Simulation summary

Cd3SiO5 in P4/nmm was studied in DFT-PBE, where its lattice constant a equals 6.924 Å, its lattice constant c equals 5.075 Å, its density equals 6.079 g/cm³ and its mean distance to the nearest neighbour equals 1.921 Å. When it is measured, a = 6.835, c = 4.954 Å.
Li₄NbO₄ in I4/m, No. 87 was studied in DFT-PBE, where its lattice constant a equals 7.705 Å, its lattice constant c equals 3.293 Å, its density equals 3.136 g/cm³, its mean distance to the nearest neighbour equals 1.945 Å, its shortest distance from O to its first shell of neighbours equals 1.944 Å and its longest distance from O to its first shell of neighbours equals 2.065 Å.
Ba2SrTi3O9 in Pm (-0.8% biaxial strain in the (001) plane) was studied in DFT-PBE, where its lattice constant a equals 4.032 Å, its lattice constant b equals 3.935 Å, its lattice constant c equals 12.39 Å, its density equals 5.491 g/cm³, its mean distance to the nearest neighbour equals 2.056 Å and its shortest distance from Sr to its first shell of neighbours equals 2.648 Å.
Pb₂SSe in R-3m, No. 166 was studied in DFT (LDA), where its shear modulus (Hill average) equals 35.58 GPa, its Young's modulus (Hill average) equals 89.62 GPa, its elastic constant C11 equals 107.4 GPa, its elastic constant C12 equals 31.28 GPa and its elastic constant C13 equals 47.73 GPa.
Within DFT (r2SCAN), thiospinel nickel cobalt sulfide (+1.6% [110] uniaxial strain) is found to have a density of states within about 0.4 eV of the Fermi level of 0.495 states/eV per atom.
Within WC, MgAl₂CGe in P3m1, No. 156 is found to have a density of states within about 0.2 eV of the Fermi level of 0.166 states/eV per atom.
Within DFT (r2SCAN), Ir (iridium) is found to have an elastic constant C44 of 276.8 GPa, a Poisson's ratio (Hill average) of 0.241, a longitudinal speed of sound in a polycrystal of 5.586 km/s, a transverse speed of sound in a polycrystal of 3.264 km/s and an elastic Debye temperature of 444.1 K. When Ir (Fm-3m) is measured, the C44 is 270 GPa (0 K), the Poisson's ratio is 0.26, the longitudinal speed of sound is 5.38 km/s (298 K), the transverse speed of sound is 3.29 km/s (polycrystal) and the Debye temperature is 425 K (fcc, 0 K).
Hf2NbN3 in I4/mmm (+2.4% uniaxial strain along [001]) was studied in DFT (r2SCAN), where its mean transverse strain equals -0.358 %.
WMoSe₄ in P-6m2, No. 187 ((0001) biaxial strain, ε = +1.6%) was studied in DFT (LDA), where its hole mass (harmonic mean over directions) equals 0.787 m_e, its energy relative to the unstrained cell equals 6.841 meV/atom and its mean in-plane stress, positive in tension equals 3.651 GPa.
MgSnN2 in P3m1 was studied in DFT-PBEsol, where its shear modulus (Hill average) equals 56.89 GPa, its Young's modulus (Hill average) equals 147.8 GPa, its elastic constant C11 equals 215.7 GPa, its elastic constant C12 equals 95.43 GPa, its elastic constant C13 equals 71.45 GPa and its elastic constant C33 equals 200.5 GPa.
GeSiO4 in I-4 (-3% uniaxial strain along [100]) was studied in rigid-ion Morse (force field), where its volume equals 19 Å³/atom.
cotunnite-type barium bromide was studied in DFT-PBEsol, where its lattice constant a equals 8.154 Å, its lattice constant b equals 4.902 Å, its lattice constant c equals 9.830 Å, its density equals 5.023 g/cm³ and its mean distance to the nearest neighbour equals 3.237 Å. As measured, it has a = 8.276, b = 4.956, c = 9.919 Å (diffraction, on the paper's own axes) and a density of 4.78 g/cm³ (298 K).
WC-type tantalum nitride ((0001) biaxial strain, ε = +0.5%) was studied in DFT-PBE (remark: without LO-TO splitting), where its highest zone-center phonon frequency equals 525 cm-1.
Within DFT-PBEsol, LiCdF3 in Pm-3m (remark: without LO-TO splitting) is found to have a highest zone-center phonon frequency of 472 cm-1.
Within DFT-PBE, Al2NP in P3m1 is found to have a formation energy of -0.7 eV/atom.
Within MACE-MPA-0 (machine-learned potential), LaScTa₂S₈ in Cm, No. 8 (remark: without LO-TO splitting) is found to have a highest zone-center phonon frequency of 437 cm-1.
AgOsCa₂O₆ in Fm-3m, No. 225 was studied in DFT-PBE, where its net magnetic moment equals 0.1 μB/atom.
VNbO₄ in Cmmm, No. 65 (biaxially strained by +3.6% in the (001) plane, cell otherwise fixed) was studied in DFT-PBE, where its density of states within about 0.2 eV of the Fermi level equals 0.465 states/eV per atom, its spin polarisation near the Fermi level equals 79.10 % and its largest spin moment on one atom equals 1.800 μB.
Within MACE-MPA-0 (machine-learned potential), VAg3 in Pm-3m (+1% uniaxial strain along [111], other dimensions held) is found to have an energy relative to the unstrained cell of 0.650 meV/atom and a uniaxial stress, positive in tension of 1.163 GPa.
Within GW (G0W0 from PBE), CdCl2-type magnesium chloride (pressure: 2 GPa) is found to have a calculated band gap of 8.1 eV. In the lab, MgCl2 (R-3m) at ambient pressure shows a band gap of 9.2 eV.
Within DFT-PBEsol, Cu2CdSnO4 in P-3m1 (at 20 GPa) is found to have a density of states at the Fermi level of 0.392 states/eV per atom, a spin polarisation near the Fermi level of -24.60 % and a largest spin moment on one atom of 0.133 μB.
delafossite CuTaN2 in R-3m was studied in MACE-MPA-0+D3(BJ) (machine-learned potential), where its volume equals 12 Å³/atom. In the lab, CuTaN2 (R-3m) shows a volume of 12.38 Å³/atom (293 K, diffraction).
K₂NiO₂ in I4/mmm, No. 139 (biaxially strained by -3.6% in the (001) plane, cell otherwise fixed) was studied in SevenNet-l3i5 (machine-learned potential), where its energy relative to the unstrained cell equals 13.22 meV/atom and its mean in-plane stress, positive in tension equals -3.017 GPa.
Within rVV10, Ge₂V₂Te₅ in P-3m1, No. 164 (remark: without LO-TO splitting) is found to have a highest zone-center phonon frequency of 177 cm-1.
Within DFT-PBEsol, ScInAl₂Se₆ in R3, No. 146 is found to have a formation energy of -0.9 eV/atom.
Within rVV10, Pb₂BiTaO₆ in Pmm2, No. 25 is found to have a mean electron effective mass of 0.53 m_e.
Within DFT-PBE, SnGeSi₂O₈ in Pmmm, No. 47 is found to have a longest distance from Si to its first shell of neighbours of 1.970 Å.
Within PBE+U, Rb₂Na₃CrO₄ in Ibam, No. 72 is found to have a volume of 19 Å³/atom.
Within BLYP, Ni₃ZnN in Pm-3m, No. 221 (remark: without LO-TO splitting) is found to have a highest zone-center phonon frequency of 575 cm-1.
Within r²SCAN+SOC, MgSnSiO₅ in Amm2, No. 38 is found to have a volume of 11 Å³/atom.
Co₃Mn₂RuO₈ in C2/m, No. 12 was studied in PBE+U, where its net magnetic moment equals 0.5 μB/atom.
Within HSE06@PBE, GaN (gallium nitride) ((11-20) biaxial strain, ε = +3%) is found to have a calculated band gap of 2.6 eV. When unstrained GaN (2H, P63mc) is measured, the band gap is 3.39 eV (direct).